formula & symmetry & system & measured & functional & remark & highest phonon wavenumber at q = 0 (without LO–TO splitting) [cm^-1] \\
\hline
Pb$_2$SnSiAs$_4$ & I$\bar{4}$ & in the Cd$_2$SnSiAs$_4$ lattice & - & PET-OMAD-S (machine-learned potential) & without LO-TO splitting & 406 \\
Ge$_3$Si$_4$ & R$\bar{3}$m & - & - & DFT (r2SCAN) & without LO-TO splitting & 491 \\
CuIn$_2$AsTe$_2$ & I$\bar{4}$m2 & - & - & DFT (r2SCAN) & without LO-TO splitting & 207 \\
Sr$_4$B$_2$O$_6$BrCl & P3m1 & in the Ba$_4$B$_2$O$_6$BrCl lattice & - & DFT (PBEsol) & without LO-TO splitting & 1178 \\
RuAuSn$_4$ & P4/mmm & - & - & DFT (PBEsol) & without LO-TO splitting & 183 \\
Zn$_2$SnPbSb$_4$ & I$\bar{4}$ & - & - & DFT (r2SCAN) & without LO-TO splitting & 198 \\
NbMoRh$_2$Pt$_2$Zn$_2$ & C222 & - & - & SevenNet-l3i5 (machine-learned potential) & without LO-TO splitting & 197 \\
CdPbSSe & P3m1 & - & - & DFT (r2SCAN) & without LO-TO splitting & 279 \\
HgSe & P3$_2$21 & under uniaxial strain of -2.25% in the [1$\bar{1}$00] direction, other dimensions fixed & unstrained HgSe (F-43m): highest zone-centre phonon 133 cm⁻¹ (90 K, Raman scattering) & DFT (r2SCAN) & without LO-TO splitting & 225 \\
FrRb$_2$Ag$_3$Bi$_2$ & R$\bar{3}$m & - & - & DFT (PBEsol) & without LO-TO splitting & 176 \\
Li$_2$Ca$_2$SbBi & P$\bar{6}$m2 & - & - & optB88-vdW & without LO-TO splitting & 379 \\
MgAgSe2O6 & C2/m & - & - & SevenNet-l3i5 (machine-learned potential) & without LO-TO splitting & 848 \\
Y$_2$ScAlN$_4$ & Pmmm & - & - & DFT (r2SCAN) & without LO-TO splitting & 676 \\
FeRhCoSi & F$\bar{4}$3m & -1% [001] uniaxial strain & - & DFT (r2SCAN) & without LO-TO splitting & 296 \\
ordered Cd$_{0.25}$Zn$_{0.75}$Se & R3m & at 3 GPa & - & hybrid DFT (HSE06) & without LO-TO splitting & 249 \\
Ge$_3$C & R3m & - & - & DFT (PBEsol) & without LO-TO splitting & 617 \\
YCo$_2$Zn & R3m & - & - & PET-OMat-S (machine-learned potential) & without LO-TO splitting & 234 \\
Pb$_2$CrSbO$_6$ & C2/m & - & - & DFT (r2SCAN) & without LO-TO splitting & 757 \\
Sn$_3$PtS$_4$Se$_4$ & P3m1 & - & - & rVV10 & without LO-TO splitting & 287 \\
CuCd2GaO4 & I-42m & - & - & DFT (r2SCAN) & without LO-TO splitting & 621 \\
α-cristobalite GeO$_2$ & - & +1.5% [100] uniaxial strain & unstrained GeO2 (rutile, P42/mnm): highest zone-centre phonon 870 cm⁻¹ (single crystal, nonpolarized backscattering Raman) & DFT (PBEsol) & without LO-TO splitting & 913 \\
CaF$_2$ & Fm$\bar{3}$m & - & highest zone-centre phonon 320 cm⁻¹ (fluorite, Raman spectroscopy) & DFT-LDA & without LO-TO splitting & 336 \\
MgZrCu & P4/nmm & - & - & PET-OMat-S (machine-learned potential) & without LO-TO splitting & 245 \\
ZrPdIn$_5$ & P4/mmm & - & - & DFT (PBEsol) & without LO-TO splitting & 186 \\
Ca$_6$InGaO$_2$ & Fm$\bar{3}$m & at 1 GPa & - & DFT (PBEsol) & without LO-TO splitting & 342 \\
In$_4$NAs$_2$Sb & I$\bar{4}$2m & at 0.5 GPa & - & DFT (PBEsol) & without LO-TO splitting & 478 \\
Mg$_2$Zn$_3$STe$_4$ & R3m & - & - & MACE-MPA-0+D3(BJ) (machine-learned potential) & without LO-TO splitting & 343 \\
BaIrRhC$_2$ & I$\bar{4}$m2 & - & - & hybrid DFT (HSE06) & without LO-TO splitting & 613 \\
Ti$_3$Cr$_2$ & R$\bar{3}$m & - & - & DFT (PBEsol) & without LO-TO splitting & 286 \\
Sb$_3$Se$_2$ & R$\bar{3}$m & - & - & hybrid DFT (HSE06) & without LO-TO splitting & 188 \\
TiCoGe & P6$_3$/mmc & in the MnCoGe lattice & - & DFT (PBEsol) & without LO-TO splitting & 418 \\
LaCuRhGe$_2$ & I$\bar{4}$m2 & - & - & DFT (PBEsol) & without LO-TO splitting & 231 \\